First-principles data

In experiments on NbS2 (3-layer polytype, R3m) at ambient pressure, the highest zone-centre phonon is 450 cm⁻¹ (Raman spectroscopy). Within BEEF-vdW, NbS2 in R-3m, rhombohedral (at a pressure of 1.5 GPa) (remark: without LO-TO splitting) is found to have a top zone-centre optical mode of 392 1/cm.

Nb2Si2W in P4/mbm, tetragonal was studied in HSE06, where its D(E) averaged from about 0.2 eV below to about 0.2 eV above EF equals 0.422 states/eV per atom.

Within PET-OMat-S (machine-learned potential), AlBN2 in P3m1, trigonal is found to have a volume per atom of 8.4 Å3/atom.

Ga2NP in R3m, rhombohedral was studied in HSE06, where its E_f equals -0.25 eV atom⁻¹.

Ba2HfSe4 in I4/mmm was studied in PBEsol, where its E_f equals -1.74 eV atom⁻¹.

Within r2SCANh, Cu2GaBTeSe3 in P1 (remark: doubtful: it includes the strain energy of another functional's geometry) is found to have an alloy formation enthalpy from the I-4 parent compounds Cu2GaBSe4 and Cu2GaBTe4 of 16.89 meV per atom.

Within PET-OMat-S (machine-learned potential), SeSn2Te in P4/nmm, tetragonal is found to have an E_f of -0.35 eV atom⁻¹.

Within PBEsol, AsFeTe in P2_1/c, monoclinic (uniaxially strained by -2% along [010]) is found to have a volume per atom of 17.1 Å3/atom.